EuZn2Ge2 (P4/nmm): theory against experiment

### Lattice constant a
| source | value | notes |
|---|---|---|
| PBE+U | 4.362 Å | calculated |
| PBE | 4.346 Å | calculated |
| PBEsol | 4.259 Å | calculated |
| lab | 4.309 Å | single crystal, single-crystal X-ray diffraction |

### Lattice constant c
| source | value | notes |
|---|---|---|
| PBEsol | 10.41 Å | calculated |
| PBE+U | 10.8 Å | calculated |
| PBE | 10.61 Å | calculated |
| lab | 10.793 Å | single crystal, single-crystal X-ray diffraction |